Computed values

r2SCAN meta-GGA gives wurtzite AlN co-doped with In (4.17% of cation sites) and Y (4.17% of cation sites) (cell and ions relaxed to zero stress, single Al44In2Y2N48 SQS cell) (remark: not checked against measurements) an a lattice parameter of 3.156 Å and a unit-cell edge c of 5.037 Å.
r²SCAN+rVV10 predicts that perovskite SrTiO3 ((111) film at -3% biaxial strain, space group C2/m, pseudocubic axes a ≤ b ≤ c) (remark: not checked against measurements) has a unit cell parameter a of 3.836 Å, a lattice parameter b of 3.851 Å, a cell parameter along the c axis of 3.851 Å, a volume per formula unit of 56.79 Å³, an average bond angle at the anions bridging octahedra of 170.2 degrees and a maximum deviation of the cell angles from 90° of 2.1 degrees.
DFT (PBEsol) gives Y-doped rocksalt AlN with 50% of the cation sites substituted (cell and ions relaxed to zero stress, single Al24Y24N48 SQS cell) (remark: not checked against measurements) an a lattice parameter of 4.565 Å.
DFT-LDA gives layered hexagonal Al0.75Sc0.25N alloyed with Ga (8.33% of the cation sublattice), flat layers imposed (ε_xx = ε_yy = 0% referred to the wurtzite phase's (0001) plane, one SQS realization, Al32Sc12Ga4N48) (remark: not checked against measurements) an a lattice parameter of 3.204 Å and a unit-cell edge c of 4.442 Å.
DFT-LDA predicts that rock salt ZnO with Mg on 75% of the cation sites (stress-free, one quasi-random Mg36Zn12O48 cell) (remark: not checked against measurements) has an a lattice parameter of 4.175 Å.
DFT-LDA gives HfO2:(Lu,Ta) in the polar Pca2₁ phase, on 12.5% and 12.5% of cation sites respectively (cell and ions relaxed to zero stress, single Hf24Lu4Ta4O64 SQS cell) (remark: not checked against measurements) an a lattice parameter of 5.185 Å, a lattice constant b of 4.983 Å and a unit-cell edge c of 5.006 Å.
DFT (PBEsol) gives monoclinic HfO2 (P21/c) a unit-cell parameter a of 5.075 Å, a lattice parameter b of 5.156 Å, a unit-cell edge length c of 5.243 Å and a β of 99.625 degrees. Measurements on it find a = 5.117, b = 5.175, c = 5.291 Å (on the paper's own axes).
DFT (PBEsol) predicts that layered hexagonal Ga0.75Sc0.25N alloyed with B (4.17% of the cation sublattice), flat layers imposed (cell and ions relaxed to zero stress, single Ga34Sc12B2N48 SQS cell) (remark: not checked against measurements) has an a lattice parameter of 3.366 Å and a unit-cell edge c of 4.670 Å.
DFT-LDA gives polar Pca2₁ Hf0.5Zr0.5O2 containing Ga on 12.5% of cation sites together with compensating O-site vacancies on 3.12% of O sites ((001) thin film under -2% biaxial strain, one quasirandom Hf14Zr14Ga4O62 supercell) (remark: not checked against measurements) an a lattice parameter of 5.088 Å, a lattice constant b of 4.875 Å and a unit-cell edge c of 5.077 Å.
DFT-LDA predicts that anatase TiO2 with 4 F for O and 1 Ti vacancy in 16 formula units (lowest arrangement found, stress-free, space group C2, the ideal anatase cell's axes a ≤ b) (remark: not checked against measurements) has a unit cell parameter a of 3.758 Å, a lattice parameter b of 3.758 Å, a cell parameter along the c axis of 9.365 Å, a volume per formula unit of 33.06 Å³ and a maximum deviation of the cell angles from 90° of 0.2 degrees.
DFT-LDA predicts that the 8-formula-unit SrTiO3 perovskite supercell with 5 Sn substituted for Ti (one special quasirandom structure, stress-free, space group P1, pseudo-cubic axes ordered a ≤ b ≤ c) (remark: not checked against measurements) has a unit cell parameter a of 3.939 Å, a lattice parameter b of 3.949 Å, a cell parameter along the c axis of 3.960 Å, a volume per formula unit of 61.59 Å³, an average bond angle at the anions bridging octahedra of 161.0 degrees and a maximum deviation of the cell angles from 90° of 0.2 degrees.
r²SCAN+rVV10 gives Ge-doped polar orthorhombic Hf0.5Zr0.5O2 (Pca2₁) with Ge on 6.25% of cation sites (cell and ions relaxed to zero stress, single Hf15Zr15Ge2O64 SQS cell) (remark: not checked against measurements) an a lattice parameter of 5.278 Å, a lattice constant b of 5.018 Å and a unit-cell edge c of 5.051 Å.
DFT-LDA predicts that rutile TiO2 with 2 Al for Ti and 1 O vacancy in 8 formula units (lowest arrangement found, (110) film at +2% biaxial strain, space group Cm, the ideal rutile cell's axes a ≤ b) (remark: not checked against measurements) has a unit cell parameter a of 4.521 Å, a lattice parameter b of 4.521 Å, a cell parameter along the c axis of 2.986 Å, a volume per formula unit of 30.52 Å³ and a maximum deviation of the cell angles from 90° of 0.4 degrees.
r²SCAN+rVV10 gives perovskite CaZrO3 ((110) film at -2% biaxial strain, space group Pnma, pseudocubic axes a ≤ b) (remark: not checked against measurements) a unit cell parameter a of 4.011 Å, a lattice parameter b of 4.011 Å, a cell parameter along the c axis of 3.919 Å, a volume per formula unit of 62.98 Å³, an average bond angle at the anions bridging octahedra of 144.3 degrees and a maximum deviation of the cell angles from 90° of 2.6 degrees.
r²SCAN+rVV10 predicts that rutile TiO2 with 1 Ga for Ti and 1 V for Ti in 8 formula units (lowest arrangement found, stress-free, space group P1, the ideal rutile cell's axes a ≤ b) (remark: not checked against measurements) has a unit cell parameter a of 4.586 Å, a lattice parameter b of 4.589 Å, a cell parameter along the c axis of 2.943 Å, a volume per formula unit of 30.97 Å³ and a maximum deviation of the cell angles from 90° of 0.8 degrees.
DFT (PBEsol) gives rutile TiO2 with 2 La_Ti and 1 V_O per 8-f.u. cell ((001) film at a biaxial strain of +2%, lowest-energy atomic arrangement found, space group P1, ideal rutile basis with a ≤ b) (remark: not checked against measurements; the rutile cell is partly reconstructed) a unit cell parameter a of 5.207 Å, a lattice parameter b of 5.226 Å, a cell parameter along the c axis of 2.995 Å, a volume per formula unit of 39.52 Å³ and a maximum deviation of the cell angles from 90° of 13.5 degrees.
r²SCAN+rVV10 gives polar orthorhombic (Pca21) HfO2 with W on 12.5% of the cation sites and compensating vacancies on 6.25% of the cation sites (stress-free, one quasi-random Hf26W4O64 cell) (remark: not checked against measurements) an a lattice parameter of 5.258 Å, a lattice constant b of 4.996 Å and a unit-cell edge c of 5.051 Å.
r2SCAN meta-GGA gives Yb-doped rocksalt AlN with 8.33% of the cation sites substituted (cell and ions relaxed to zero stress, single Al44Yb4N48 SQS cell) (remark: not checked against measurements) an a lattice parameter of 4.124 Å.
DFT-LDA predicts that Ca/Si co-substituted AlN in the layered hexagonal phase, kept flat, with cation-site fractions of 8.33% and 8.33%, respectively (ε_xx = ε_yy = +2% referred to the wurtzite phase's (0001) plane, one SQS realization, Al40Ca4Si4N48) (remark: not checked against measurements) has an a lattice parameter of 3.186 Å and a unit-cell edge c of 4.310 Å.
HSE06 hybrid DFT gives Al0.75Sc0.25N (wurtzite), Y content 4.17% of cation sites (cell and ions relaxed to zero stress, single Al34Sc12Y2N48 SQS cell) (remark: not checked against measurements) an a lattice parameter of 3.251 Å and a unit-cell edge c of 5.021 Å.
DFT-LDA predicts that rutile TiO2 with 1 Al for Ti and 1 Ta for Ti in 8 formula units (lowest arrangement found, (110) film clamped to the lattice of IrO2, space group Cm, the ideal rutile cell's axes a ≤ b) (remark: not checked against measurements; for one orientation of the dopants) has a unit cell parameter a of 4.457 Å, a lattice parameter b of 4.457 Å, a cell parameter along the c axis of 3.140 Å, a volume per formula unit of 31.18 Å³ and a maximum deviation of the cell angles from 90° of 0.2 degrees.
HSE06 hybrid DFT predicts that Al0.75Sc0.25N (wurtzite), Lu content 2.08% of cation sites (cell and ions relaxed to zero stress, single Al35Sc12LuN48 SQS cell) (remark: not checked against measurements) has an a lattice parameter of 3.233 Å and a unit-cell edge c of 5.011 Å.
r²SCAN+rVV10 gives layered hexagonal (held flat) Al0.67Sc0.33N with Ga on 8.33% of the cation sites (stress-free, one quasi-random Al28Sc16Ga4N48 cell) an a lattice parameter of 3.432 Å and a unit-cell edge c of 4.311 Å.
DFT-LDA gives wurtzite ZnO with Na on 8.33% of the cation sites and In on 8.33% of the cation sites (stress-free, one quasi-random Zn40Na4In4O48 cell) (remark: not checked against measurements) an a lattice parameter of 3.249 Å and a unit-cell edge c of 5.181 Å.